Simulation summary

crystal; symmetry; case; method; remark; result; measured
GaPS2SeTe; P1, #1; -; B3LYP; -; calculated smallest direct gap 2.979 eV; -
c-zirconium(IV) oxide; -; -; PBEsol; -; volume 10.8 Å³ per atom; volume = 10.99 Å³/atom (diffraction)
Hf4WCr; P4/mmm; -; LAK; -; "density of states within about 0.2 eV of the Fermi level 1.141 states/eV per atom; spin polarisation near the Fermi level 11.30 %; largest spin moment on one atom 3.191 μB"; -
Al3N2P; P3m1; -; r2SCAN-L; -; density of states within about 0.4 eV of the Fermi level 0.036 states/eV per atom; -
In3Al2AsSb4; R3m; -1.5% biaxial strain in the (0001) plane, other dimensions held; BEEF-vdW; -; calculated band gap 0.00 eV; -
L10 FeNi; P4/mmm, #123; -; LDA; -; net magnetic moment 1.47 μB per atom; FeNi (alloy, Fm-3m): saturation moment per atom = 1.64 μB (magnetic induction)
AlCo3Ga2; P-3m1, #164; -; PBEsol; -; "longitudinal speed of sound in a polycrystal 6.204 km/s; transverse speed of sound in a polycrystal 3.302 km/s; elastic Debye temperature 488.5 K"; -
Se3Sn2Te; P3m1, #156; -; BEEF-vdW; -; density of states within about 0.2 eV of the Fermi level 0.240 states/eV per atom; -
Au3GaSr2; Pmm2, #25; -; HSE06; -; volume 25.7 Å³ per atom; -
Hf2N4Zr; C2/m, #12; -; PBEsol; -; bulk modulus 203 GPa; -
Al3AsP2; Imm2, #44; -; PBEsol; doubtful; mean electron effective mass 0.31 electron masses; -
Cd2HfO4; C2/m; +2.25% biaxial strain in the (001) plane, other dimensions held; PET-MAD-S 1.6 (machine-learned potential); -; lowest optical phonon at the zone centre (negative if imaginary) 56.45 cm⁻¹; -